Measurements on Pd3Sc (Pm-3m) find a volume of 15.79 Å³/atom (diffraction). GGA-PBE predicts that AuCu3-type Pd3Sc has an atomic volume of 16 Å^3/atom.
Measurements on Si (Fd-3m) find a volume of 20.02 Å³/atom (diffraction). MEAM (force field) predicts that hexagonal diamond Si (P63/mmc) has an atomic volume of 20 Å^3/atom.
Experiment gives Ta2C (P-3m1) at ambient pressure a volume of 13.77 Å³/atom (293 K, diffraction). r²SCAN gives alpha-Ta2C (P-3m1) (at 3 GPa) an atomic volume of 14 Å^3/atom.
When unstrained Li2Se (Fm-3m) is measured, the volume is 18.05 Å³/atom (diffraction). PET-OMAD-S (machine-learned potential) gives antifluorite lithium selenide (uniaxial strain ε = +0.8% along [001]) an atomic volume of 18 Å^3/atom.
When OsSe2 (Pa-3) is measured, the volume is 17.52 Å³/atom (diffraction). GGA-PBE gives pyrite-type osmium diselenide an atomic volume of 18 Å^3/atom.
GGA-PBEsol predicts that TiSiC2 (P-4m2) (-1% (110) biaxial strain) has an atomic volume of 12 Å^3/atom.
PBE+D3(BJ) gives NaTl-type CdLi (Fd-3m) an atomic volume of 18 Å^3/atom.
As measured, ZrH2 (I4/mmm) has a volume of 9.25 Å³/atom (diffraction). GGA-PBEsol gives ε-ZrH2 (I4/mmm) an atomic volume of 9 Å^3/atom.
In the lab, unstrained Cu2BaS2 (Pnma) shows a volume of 19.51 Å³/atom (diffraction). AM05 gives Cu2BaS2 (I4/mmm) (+1% (001) biaxial strain) an atomic volume of 19 Å^3/atom.
As measured, V3Ir (Pm-3n) has a volume of 13.70 Å³/atom (diffraction). GGA-PBEsol predicts that A15 V3Ir (Pm-3n) has an atomic volume of 13 Å^3/atom.
r²SCAN predicts that MoTi2CN2 (P3m1) has an atomic volume of 10 Å^3/atom.
Measurements on Nb (Im-3m) at ambient pressure find a volume of 18.07 Å³/atom (diffraction). EAM (force field) gives Nb (Im-3m) (at 20 GPa) an atomic volume of 16 Å^3/atom.
Experiment gives unstrained Mg2Si (Fm-3m) a volume of 21.34 Å³/atom (diffraction). GGA-PBEsol gives Mg2Si (Fm-3m) (-1.6% biaxial strain in the (001) plane) an atomic volume of 21 Å^3/atom.
LDA predicts that Ga2Zn (Fm-3m) has an atomic volume of 17 Å^3/atom.
Experiment gives unstrained TaB2 (P6/mmm) a volume of 8.90 Å³/atom (diffraction). GGA-PBE predicts that hexagonal tantalum diboride (-2% (11-20) biaxial strain) has an atomic volume of 9 Å^3/atom.
When MoP (P-6m2) at ambient pressure is measured, the volume is 14.35 Å³/atom (diffraction). PET-OMAD-S (machine-learned potential) gives WC-type molybdenum phosphide (at a pressure of 16 GPa) an atomic volume of 13 Å^3/atom.
Measurements on unstrained ZrC (Fm-3m) find a volume of 12.98 Å³/atom (298 K, diffraction). PET-OMAD-S (machine-learned potential) predicts that rock-salt ZrC (Fm-3m) (+3% biaxial strain in the (001) plane) has an atomic volume of 13 Å^3/atom.
Measurements on unstrained ZnSe (F-43m) find a volume of 22.76 Å³/atom (diffraction). GGA-PBEsol gives cubic zinc selenide (+2.25% (001) biaxial strain) an atomic volume of 23 Å^3/atom.
GGA-PBEsol predicts that NiBe (Pm-3m) has an atomic volume of 9 Å^3/atom.
r²SCAN gives PtRu2 (P-3m1) an atomic volume of 14 Å^3/atom.
In the lab, YZn (Pm-3m) shows a volume of 22.56 Å³/atom (diffraction). PET-OMAD-S (machine-learned potential) gives B2 YZn (Pm-3m) an atomic volume of 22 Å^3/atom.
PET-OMAD-S (machine-learned potential) predicts that IrRu2 (P-3m1) has an atomic volume of 14 Å^3/atom.
Measurements on LuH2 (Fm-3m) find a volume of 10.62 Å³/atom (diffraction). r²SCAN gives fluorite-type LuH2 (Fm-3m) an atomic volume of 10 Å^3/atom.
r²SCAN gives Al2CuAg (Fm-3m) an atomic volume of 15 Å^3/atom.